LiOH (space group P4/nmm, no. 129)
functional: DFT (LDA)
volume: 8.2 Å³/atom
measured: volume = 9.08 Å³/atom (diffraction)

FeCo₅ (space group P-6m2, no. 187), substitutional manganese impurity at the iron site, 25% Mn substitution
functional: DFT-r2SCAN
density of states within about 0.4 eV of the Fermi level: 0.895 states/eV per atom
spin polarisation near the Fermi level: -71.26 %
net spin moment of the cell: 45.65 μB
largest spin moment on one atom: 3.169 μB